Calculated properties

hexagonal Zr2PSe2 in P63mc by vdW-DF-cx → barrier to sliding 1.40 meV/Å², barrier to sliding, at the harder gap if there are two 1.40 meV/Å²
chalcopyrite-type ZnSiP2(110) slab by RPBE → adsorption energy of H by RPBE 0.06 eV
La2TiO5 in Pnma by r2SCAN meta-GGA → static permittivity 34.3
triclinic Bi(N3)3 in P-1 by r2SCAN+rVV10 → volume 13.4 Å³/atom
Ga2SiSe in I-42d, start: r²SCAN by G0W0 from r2SCAN → least direct gap by G0W0 from r2SCAN 2.12 eV, excess of the least direct gap over the band gap by G0W0 from r2SCAN 0.14 eV
rhombohedral NaBiSe2(10-14) slab in R-3m by r2SCAN meta-GGA → surface energy 0.27 J/m2
Y3ZnC3 in Pmma by r2SCAN+rVV10 → energy of formation -0.45 eV/atom
orthorhombic V4C3 in Cmmm, F_i defect by r2SCAN meta-GGA → binding energy of one added F atom 2.19 eV, volume that one added F atom takes up 6.9 Å³, change of the cell's net moment with one F atom added 0.00 μB
Cu2GeTe2S in Cmc21 by HSE06+D3 → theoretical band gap 0.66 eV
tetragonal KNa2BN2 in I4/mmm by DD-r2SCANH → excess of the least direct gap over the band gap by DD-r2SCANH 0.43 eV
monoclinic WTeSe in C2/m by r2SCAN+D4 → barrier to sliding 1.37 meV/Å², barrier to sliding, at the harder gap if there are two 1.37 meV/Å²
tetragonal LaCuOSe in P4/nmm by HSE06 hybrid DFT → theoretical least direct gap 2.71 eV, theoretical band gap with spin-orbit coupling 2.62 eV; vs experimental value: band gap 2.8 eV (powder, diffuse reflectance absorption edge)
monoclinic BaMn(AsO4)2(001) slab in C2/m by r2SCAN+U → surface energy 0.77 J/m2
AgCu2NbSe4 in P-42m by HSE06 hybrid DFT → energy of formation -0.63 eV/atom
hexagonal Cu7Ge(10-10) slab in P-6m2 by RPBE → adsorption energy of whole O2 in RPBE -0.45 eV
tetragonal Ni2Pd in I41/amd by r2SCAN meta-GGA → bulk modulus 192 GPa
tetragonal ZnSiSb2 in I-42d by r2SCAN+rVV10 (remark: with spin-orbit coupling) → energy above competing phases 41 meV/atom
monoclinic Rb2Ti2O5(110) slab in C2/m by r2SCAN meta-GGA → surface energy 0.50 J/m2
hexagonal Zr5InPb3 in P63/mcm by r2SCAN meta-GGA → energy of formation -0.41 eV/atom
LiInGeO4 in Pnma by r2SCAN meta-GGA → density 5.25 g/cm³, energy above competing phases -10 meV/atom, cohesive energy 4.72 eV/atom
monoclinic GeAs in C2/m by vdW-DF-cx → volume 22.7 Å³/atom
orthorhombic Ba2Ga3Ge(211) slab in Pmm2 by r2SCAN+rVV10 → surface energy 0.89 J/m2
tetragonal Ra4OF6 in P42/nmc by r2SCAN meta-GGA → volume 23.7 Å³/atom
trigonal Sr9Pb3O2(11-20) slab in P-3m1 by r2SCAN meta-GGA → surface energy 0.56 J/m2
tetragonal Ti8ON4 in P-4m2 by r2SCAN meta-GGA → density 5.05 g/cm³, energy above competing phases 53 meV/atom, cohesive energy 6.27 eV/atom, states at Fermi level 0.60 per eV per atom
tetragonal ThCr2Si2C(001) slab in P4/mmm by r2SCAN+rVV10 → work function 2.97 eV
ZnBe2S3 in Cc by r2SCAN meta-GGA → density 3.11 g/cm³, energy above competing phases 17 meV/atom, cohesive energy 4.11 eV/atom
Cd31MoSe32 in Pm-3m, (100) surface by r2SCAN meta-GGA → surface energy 0.33 J/m2
monoclinic ZnMoO4 in P2/c by r2SCAN+U → theoretical least direct gap 2.64 eV; vs experimental value: optical gap 3.17 eV (at an unstated temperature, by optical absorption, on a powder of microcrystals)
triclinic CuPt3(SO4)4 in P-1 by HSE06 hybrid DFT → theoretical band gap 2.39 eV
trigonal Ca3Ga3TaSi2O14 in P321 by derived from HSE06, and from the study of self-trapping (r2SCAN, with the carrier's self-interaction removed), with any spin-orbit correction → theoretical band gap, with any spin-orbit shift, less the depth of the self-trapped electron's level 3.96 eV
hexagonal Zr2NTe in P63/mmc by r2SCAN meta-GGA → theoretical band gap 0.00 eV